DFT results

Formula, Space group, observed, Theory, Result
RbAlC4, P6222, -, HSE, calculated band gap 5.15 eV
KSnBr3, R3c, -, DD-RSH-CAM with spin-orbit coupling, calculated band gap 3.24 eV
monoclinic barium phosphide (BaP₃), P2₁/c, -, r2SCAN+rVV10, net moment 0.00 μB/atom
SrAlPbH, R-3m, -, r2SCANh, calculated band gap 0.51 eV
Ni3CdH, Pm-3m, -, r²SCAN, volume 10.3 Å³/atom
tetragonal TlS (thallium monosulfide), I4/mcm, volume 25.76 Å³/atom (diffraction), GGA-PBE, volume 27.9 Å³/atom
BaSiN2, I222, "BaSiN2 (Cmce): optical gap 4.1 eV (roughly, at an unstated temperature)", HSE, calculated least direct gap 2.94 eV; density 4.27 g/cm³
monoclinic sodium lanthanum vanadium oxide (NaLaVO₄), P2₁/c, -, r2SCAN+U, energy of formation -2.87 eV/atom
orthorhombic CaBrCl (calcium bromide chloride), Pmn2₁, -, GGA-PBE, volume 31.6 Å³/atom
CaCd2Sb2, P-3m1, -, HSE, calculated band gap 0.73 eV
trigonal strontium hafnium fluoride (SrHfF₆), P3̄1c, -, HSE, energy of formation -4.03 eV/atom
Mn7O8, Fm-3m, -, the learned potential PET-OMATPES (at r2SCAN+U's structures), "height by a learned potential above the mixture, or above the other try 22 meV per atom; pressure by a learned potential at DFT's cell -0.5 GPa"
rhombohedral NaNbF₆ (sodium hexafluoroniobate(V)), R3̄, -, r²SCAN, density 2.87 g/cm³; energy above competing phases -61 meV/atom; cohesive energy 4.96 eV/atom
tetragonal LiOsIF₅, P4/n, -, r²SCAN, calculated least direct gap 1.07 eV
LiMnSbO4, Imma, -, r2SCAN+U, energy of formation -1.93 eV/atom
monoclinic intermetallic Y₅Co₂, C2/c, -, GGA-PBE, volume 25.1 Å³/atom
BaFe2HgAs2, P4mm, -, "the learned potential PET-OMATPES, at its own relaxed structure and not DFT's", "volume in a learned potential, at its own relaxed structure 22.19 Å³ per atom; formation energy in a learned potential, at its own relaxed structures -0.414 eV per atom; energy above rivals in a learned potential, at its own relaxed structures 89 meV per atom"
tetragonal intermetallic Ta₂Mn₃Ni, P4/mmm, -, r²SCAN, largest atomic moment 3.51 μB; magnetisation 0.63 T; size of the spin polarisation at Fermi level 28 %; lead of parallel spins over the best other order -152 meV per magnetic atom
BaReO3, Pm-3m, -, HSE, energy of formation -2.14 eV/atom
monoclinic nickel cobalt oxide (NiCo₂O₆), C2/m, -, r2SCAN+U, density 4.84 g/cm³; energy above competing phases 168 meV/atom
orthorhombic calcium aluminum germanide (Ca₃Al₂Ge₂), Immm, -, r²SCAN, net moment 0.00 μB/atom
orthorhombic ordered AuIn₀.₅Ga₀.₅Se₂, I222, -, r2SCAN+rVV10, net moment 0.00 μB/atom
tetragonal CuO (copper(II) oxide), P4/mbm, "CuO (monoclinic, C2/c): formation enthalpy -157.3 kJ/mol, or -0.8152 eV/atom", r²SCAN, energy of formation -0.71 eV/atom
monoclinic mercury gold selenide (HgAu₂Se₂), C2/c, -, HSE, energy of formation -0.19 eV/atom
monoclinic magnesium tin fluoride (MgSn₂F₆), C2/c, -, GGA-PBE, volume 21.5 Å³/atom
M-type ytterbium orthotantalate, -, -, HSE, calculated band gap 4.61 eV
vacancy-ordered double perovskite potassium hexabromopalladate, -, -, r²SCAN, energy of formation -1.11 eV/atom
tetragonal Fe₂V₄O₁₃ (iron tetrapolyvanadate), P4/m, "Fe2V4O13 (P21/c): volume 14.63 Å³/atom (153 K, diffraction)", r2SCAN+U, volume 21.5 Å³/atom
tetragonal gadolinium protactinium nitride (GdPa₄N₅), P4/nmm, -, r²SCAN, energy of formation -1.77 eV/atom
cubic intermetallic Gd₂Mg₂PdAg₃, Pn3̄m, -, GGA-PBE, density 7.66 g/cm³; energy above competing phases 27 meV/atom; cohesive energy 3.11 eV/atom; states at Fermi level 0.71 per eV per atom
tetragonal intermetallic LiSc₂Mg₃Pt₂, P4̄m2, -, r²SCAN, density 6.58 g/cm³; energy above competing phases 47 meV/atom; cohesive energy 3.94 eV/atom; states at Fermi level 0.84 per eV per atom
Ra2AcSbO6, R-3, -, HSE, volume 17.2 Å³/atom